Computed values

formula & symmetry & case & functional & result & measured \\
\hline
Li2Be3Si & P312 & - & r²SCAN & net spin moment 0.00 μB per atom & - \\
Heusler GaPd₂Sc & - & - & r2SCAN+rVV10 & mean atomic volume 15.7 A^3/atom & volume 15.97 Å³/atom (diffraction) \\
GeLi₂N₄W & Pmn2₁ & temperature: 300 & Boltzmann equation in PET-MAD, on a structure that the potential relaxed and DFT didn't & Tr(κL)/3 at 300 K (BTE, ML interatomic potential) 24.71 W m⁻¹ K⁻¹; lattice thermal conductivity along the most conductive direction at 300 K from the Boltzmann transport equation with a machine-learned potential 42.68 W m⁻¹ K⁻¹; lowest directional lattice thermal conductivity at 300 K from the Boltzmann transport equation with a machine-learning interatomic potential 10.4 W m⁻¹ K⁻¹; ratio of κL along the most conductive direction to that along the least conductive at 300 K (Boltzmann transport, ML interatomic potential) 4.10; direction-averaged LTC in the isotopically pure limit at 300 K (MLP-based phonon BTE) 26.33 W m⁻¹ K⁻¹; avg. phonon linewidth/frequency (300 K, BTE, ML potential) 0.7 % & - \\
CaInMg & Pnma & - & r²SCAN & bandwidth of hyperbolic dispersion 0.00 eV; C* 4; L* colour parameter 83; redness (a*) 2; CIE 1976 colour parameter b* 4; minimum plasma energy over polarizations 3.21 eV & - \\
Br₃Ga & P2₁/c & - & HSE06+D3 & net spin moment 0.00 μB per atom & - \\
InPdSc & P-62m & - & isotropic Eliashberg theory in r2SCAN & Tc (isotropic Migdal–Eliashberg) 0.4 K & - \\
LaHgI5 & Pm & - & r2SCAN+rVV10 & conduction-band effective mass 0.56 m0 & - \\
GeO₃Sn & C2/m & - & r²SCAN & mean atomic volume 16.5 A^3/atom & - \\
Ga₂I₄Mg & C2/m & start: r²SCAN & GW (G0W0 from r2SCAN) & calculated energy gap 3.28 eV & - \\
Ag₂BaCuTe₃ & C2/m & - & r²SCAN & current spin polarisation (positive for majority spin) 0.0 %; lowest plasma frequency ωp along any direction 0.25 eV; largest principal value of the plasma frequency tensor 4.14 eV; ρλ figure of merit 58.2 10⁻¹⁶ Ω m²; ρλ along the best axis 38.1 10⁻¹⁶ Ω m²; Fermi velocity 12.84 10⁵ m/s & - \\
AuITe₂Tl₄ & I4/mcm & - & r²SCAN & theoretical density 8.58 g/cc; energy above the lowest-energy combination of other phases 144 meV atom⁻¹; cohesion energy 2.48 eV per atom; electronic density of states at the Fermi level N(EF) 0.12 per eV per atom & - \\
Ba₃O₉SrTa₂ & P-3m1 & - & r2SCAN+rVV10 & theoretical density 7.26 g/cc; energy above the lowest-energy combination of other phases -33 meV atom⁻¹; cohesion energy 6.73 eV per atom & - \\
TlAgSe & Pnma & - & a calculation of effective masses (r2SCAN on HSE06+D3's structure, without spin-orbit coupling) & effective hole mass mh* along the direction of smallest mass 0.44 m0; largest principal effective mass of holes 0.69 m0; energy separation to the next band at the valence band maximum 0.35 eV; minimum energy separation to the next conduction band for states near the CBM 0.48 eV; smallest separation ΔE_min to the next band for near-edge hole states 0.02 eV & - \\
HNSi₂Sr₆ & C2/m & - & HSE & calculated energy gap 0.99 eV & - \\
NSnZr₂ & P6₃/mmc & - & r2SCAN+rVV10 & theoretical density 7.63 g/cc; energy above the lowest-energy combination of other phases 49 meV atom⁻¹; cohesion energy 6.34 eV per atom; electronic density of states at the Fermi level N(EF) 0.41 per eV per atom & - \\
CaIn3P3 & P3m1 & temperature: 300, carriers: holes, doping: 19 & r²SCAN & calculated band gap with SOC 1.01 eV & - \\